1. hexagonal Ca4N2ClI (P-6m2, hexagonal), -3% strain along [11-20], no Poisson relaxation: GLLB-SC calculated E_g^dir 4.253 eV
2. rhombohedral InAuS2 (R-3m, rhombohedral): PBEsol electron effective mass 0.19 m0
3. rhombohedral ordered In0.25Ga0.75N (R3m, rhombohedral): LDA calculated E_g^dir 0.655 eV [experiment: In0.25Ga0.75N (alloy, P63mc): band gap 2.55 eV (film, 105 nm, 295 K, optical transmission)]
4. orthorhombic Ga3In3NAs5 (Pmm2, orthorhombic): PET-OMAD-S (machine-learned potential) V/N 23 Å³ per atom
5. rhombohedral SnGeSSe (R3m, rhombohedral), at a pressure of 1.5 GPa: r2SCAN change in cell volume -4.713 %
6. rhombohedral InAg2 (R3m, rhombohedral): r2SCAN (remark: doubtful) average electron speed at the Fermi level 10.29 10⁵ m/s
7. antiperovskite Ca3SnO (Pm-3m): HSE06 formation energy from the elements -1.7 eV atom⁻¹
8. tetragonal ordered Sc0.75In0.25N (I4/mmm, tetragonal), uniaxial strain ∥ [001]: -1%: PBEsol calculated E_g 0.5 eV
9. tetragonal TiTaSi2As2 (P4mm, tetragonal): r2SCAN DOS within ~0.2 eV of E_F 0.261 states/eV per atom, directionally averaged bare plasma frequency 3.642 eV, ω_p (basal plane) 4.202 eV, ω_p ∥ c 2.114 eV, ⟨ρλ⟩ (orientational average) 20.66 10⁻¹⁶ Ω m², in-plane ρλ product 15.69 10⁻¹⁶ Ω m²
10. rhombohedral ZnAgNiSr (R3m, rhombohedral): HSE06 formation energy from the elements -0.1 eV atom⁻¹
11. orthorhombic InCdRh (Imma, orthorhombic): MACE-MPA-0 (machine-learned potential) K_0 78 GPa
12. Sr2AlGeP (P21/m), on the lattice of Ca2AlGeP: PBEsol DOS within ~0.2 eV of E_F 0.045 states/eV per atom
13. rhombohedral AlIn4As4Sb (R3m, rhombohedral): PBEsol V/N 28 Å³ per atom
14. Zr2VC3 (I4/mmm): PET-OMat-S (machine-learned potential) C44 144.5 GPa, Hill-averaged Poisson ratio 0.210, aggregate compressional wave velocity V_P 8.249 km/s, transverse acoustic velocity v_T in polycrystalline form 4.997 km/s, Debye temperature Θ_D from the average sound velocity 721.8 K
15. monoclinic PbNa2K2O4 (C2/m, monoclinic): HSE06 lattice parameter a 12.49 Å, b lattice parameter 3.540 Å, c-axis lattice parameter 8.696 Å, mass density 4.316 g cm⁻³, ⟨d_NN⟩ 2.284 Å, β angle of the conventional unit cell 127.7 deg
16. Cu2Al2SeTe3 (C2): HSE06 formation energy from the elements -0.6 eV atom⁻¹
17. cubic TaCu3S4 (P-43m, cubic): optB88-vdW V/N 19 Å³ per atom
18. monoclinic Ga2AlInSe6 (Cm, monoclinic): PBEsol (remark: doubtful) total (electronic + ionic) dielectric constant 18
19. monoclinic Al2NaS3I (Cm, monoclinic), lattice parameters set to AgAl2S3I values: RS-DDH calculated E_g 4.0 eV
20. tetragonal CuNi2Nb (P4/mmm, tetragonal), lattice parameters set to NbIr2Cu values: r2SCAN (remark: without LO-TO splitting) highest phonon wavenumber at q = 0 (without LO–TO splitting) 161 1/cm
21. rhombohedral Sr2NH (R3m, rhombohedral), lattice parameters set to Ba2NH values: HSE06 ⟨d_NN⟩ 2.716 Å, average of the 6 shortest interatomic distances from the Sr site 2.892 Å
22. orthorhombic Al2Ga2BN5 (Imm2, orthorhombic): DD-RSH-CAM calculated E_g 5.0 eV
23. trigonal ZnS (P3m1, trigonal), (11-20) biaxial strain, ε = -2%: PBEsol lowest zone-center optical phonon frequency (negative if imaginary) 26.51 1/cm, mean electronic dielectric constant ε_∞ 6.094, mean long-wavelength refractive index 2.469 [experiment: unstrained ZnS (cubic, F-43m): electronic permittivity 5.13; unstrained ZnS (sphalerite, F-43m): refractive index 2.37 (at 589 nm, mineral)]
24. tetragonal InMgBr2Cl (P4/mmm, tetragonal), uniaxial strain ∥ [110]: +1%: LDA ΔE vs. the undeformed cell 0.292 meV atom⁻¹, uniaxial normal stress (compression negative) 0.410 GPa